DFT results

Calculations on Ni3CuGe6 (I4/mmm, tetragonal) with DFT-r2SCAN yield a shear modulus of 41 GPa and a Young's modulus of 110 GPa.
Calculations on LiYF4 (I41/a) with DFT-r2SCAN yield a shear modulus of 34 GPa and a Young's modulus of 90 GPa. In the lab, it shows a shear modulus of 35 GPa (Voigt average of ultrasonic elastic constants) and a Young's modulus of 75 GPa.
Calculations on LaAuTe (Pnma, orthorhombic) with DFT-PBEsol yield a shear modulus of 16 GPa and a Young's modulus of 45 GPa.
With r²SCAN+rVV10, we obtain for Ba2RuC18H18Cl6 (P-1, triclinic) a shear modulus of 33 GPa and a Young's modulus of 81 GPa.
Calculations on Cs3MoO4 (P-1) with r²SCAN+U yield a shear modulus of 11 GPa and a Young's modulus of 28 GPa.
With DFT-r2SCAN, we obtain for Zn3Al2Si7Se4 (P-4m2) a shear modulus of 43 GPa and a Young's modulus of 108 GPa.
Calculations on CsPrCoS3 (Cmcm, orthorhombic) with r²SCAN+rVV10 yield a shear modulus of 15 GPa and a Young's modulus of 40 GPa.
Calculations on Ta2Se (P4/nmm) with DFT-r2SCAN yield a shear modulus of 36 GPa and a Young's modulus of 91 GPa.
With DFT-r2SCAN, we obtain for MgSiAs2 (P-42c, tetragonal) a shear modulus of 31 GPa and a Young's modulus of 81 GPa.
With r²SCAN+rVV10, we obtain for monoclinic As2Se3 (P21/c) a shear modulus of 13 GPa and a Young's modulus of 33 GPa. As measured, As2Se3 (amorphous) has a shear modulus of 7 GPa and a Young's modulus of 18.5 GPa.
With DFT-r2SCAN, we obtain for V2NH (R-3m) a shear modulus of 141 GPa and a Young's modulus of 361 GPa.
Calculations on TlGeTaO5 (Pna21, orthorhombic) with DFT-r2SCAN yield a shear modulus of 45 GPa and a Young's modulus of 112 GPa.
With r²SCAN+U+rVV10, we obtain for Ni6GeO8 (Fm-3m, cubic) a shear modulus of 104 GPa and a Young's modulus of 264 GPa.
Calculations on LiAgGe2Cl6 (Pa-3, cubic) with DFT-r2SCAN yield a shear modulus of 8 GPa and a Young's modulus of 20 GPa.
With DFT-PBEsol, we obtain for V2Mo2Fe2Si5 (Ibam) a shear modulus of 123 GPa and a Young's modulus of 312 GPa.
With r²SCAN+rVV10, we obtain for LaSbSe (P4/nmm, tetragonal) a shear modulus of 37 GPa and a Young's modulus of 95 GPa.